First-principles data

[DFT-r2SCAN] LaMn6CoO12 (C2/m): total magnetic moment per atom = 1.20 μB/atom
[PET-OMAD-S (machine-learned potential)] TiNbCl6 (Fm-3m), at 4 gigapascals: volume = 25.4 Å³ per atom
[DFT-PBE] Sr4ZrSn3O12 (Pmmm), at 2 gigapascals: electron effective mass = 0.28 m₀
[DFT-PBEsol] HfSTe, nanosheet, in-plane strain: +2.25%, biaxial (remark: doubtful): E_vac − E_CBM = 5.35 eV
[DFT-PBEsol] half-Heusler ZrNiGe: ΔH_f = -0.84 eV/atom
[revPBE] CoPt2NiAl4 (Pm), at the lattice parameters of CoPt2NiSi4: calculated bandgap energy = 0.00 eV
[DFT-r2SCAN] TiPt3Si4 (Pm): cell length a = 5.544 Å, unit-cell edge length b = 3.567 Å, unit cell dimension c = 6.193 Å, calculated density = 10.11 g cm⁻³, mean nearest-neighbour (NN) spacing = 2.446 Å, angle between the a and c axes of the conventional cell = 90.29 degrees
[PBE+U] Na2Co3PdO6 (C2/m): volume = 14.5 Å³ per atom
[DFT-PBE] HfZr3Au6In6 (I-42m), -2.4% isotropic strain within the (001) plane: volume = 20.1 Å³ per atom
[DFT-PBEsol] ScInN2 (P4/mmm): electron effective mass = 0.12 m₀
[DFT-r2SCAN] RbPbI2Br (P4/mmm) (remark: doubtful: it includes the strain energy of another functional's geometry): E − E(Pmmm) = -10.71 meV per atom
[r²SCAN+rVV10] Sr2ZrRuO6 (I4/m), -3% isotropic strain within the (001) plane: DOS spin polarization near E_F = -100 %, largest on-site spin moment = 1.451 μB
[DFT-PBEsol] ZrNbN2 (R-3m): volume = 11.1 Å³ per atom
[DFT-r2SCAN] KNiFeF6 (C2/c): total magnetic moment per atom = 0.00 μB/atom
[DFT-r2SCAN] BaSrZr2O6 (Cmcm), -0.8% isotropic strain within the (001) plane: electron effective mass = 0.59 m₀
[GW (G0W0@PBEsol)] rock-salt BaO (Fm-3m): calculated bandgap energy = 3.17 eV; vs experimental value: band gap = 3.8 eV
[DFT-PBEsol] RbLaO2 (R-3m): hole eff. mass (directional harmonic avg.) = 1.138 m₀
[PET-MAD-S 1.6 (machine-learned potential)] Ag2InSn (P-6m2): ΔH_f = 0.08 eV/atom
[DFT-HSE06] InGaSeTe (Ima2), -3.6% isotropic strain within the (001) plane: calculated E_g (direct) = 0.645 eV
[MACE-MPA-0 (machine-learned potential)] TaCrC2 (P-6m2): frequency of the lowest Γ-point optical mode (negative values denote imaginary frequencies) = 149.8 cm⁻¹
[DFT-PBE] vanadium dioxide (I41/amd): density of electronic states g(E) within roughly 0.4 eV on either side of the Fermi level = 0.624 states/eV per atom, DOS spin polarization near E_F = 97.71 %, largest on-site spin moment = 1.067 μB, E − E(Pnma) = 18.66 meV per atom
[PET-MAD-S 1.6 (machine-learned potential)] TiMoN (I-4m2), uniaxial [001] strain of +2%: volume = 12.1 Å³ per atom
[PET-OMat-S (machine-learned potential)] Na2LiScCl6 (Fm-3m): volume = 24.8 Å³ per atom
[LDA (VWN)] FeI2 (P-3m1): density of electronic states g(E) within roughly 0.4 eV on either side of the Fermi level = 1.193 states/eV per atom, largest on-site spin moment = 3.343 μB; vs experimental value: ordered moment = 3.7 μB (for Fe)